Calculated properties

trigonal Mo2V2S7Te [#156], -1% equibiaxial strain in (0001) / PBE+D3(BJ) / volume: 17.3 Å³ per atom
tetragonal La2ScFeO6 [#123], at a pressure of 3 GPa / DFT (PBE) / volume: 12.3 Å³ per atom
rhombohedral GaP [#166], +0.5% equibiaxial strain in (11-20) / GFN1-xTB (tight binding) / volume: 23.7 Å³ per atom [experimental value: unstrained GaP (F-43m): volume = 20.24 Å³/atom (diffraction)]
4H diamond (C) [P63/mmc] / DFT (r2SCAN) / volume: 5.7 Å³ per atom [experimental value: C (Fd-3m): volume = 5.67 Å³/atom (diffraction)]
tetragonal Ba2ZrTiO6 [#123], at a pressure of 10 GPa / DFT (LDA) / volume: 12.7 Å³ per atom
trigonal Fe2Pt [#164] / PET-OMat-S (machine-learned potential) / volume: 13.5 Å³ per atom
monoclinic NbZr3Si2Ge2 [#6] / optB88-vdW / volume: 18.0 Å³ per atom
LiAlH4 [I41/a] / PBEsol+D3(BJ) / volume: 7.9 Å³ per atom [experimental value: LiAlH4 (P21/c): volume = 11.47 Å³/atom (diffraction)]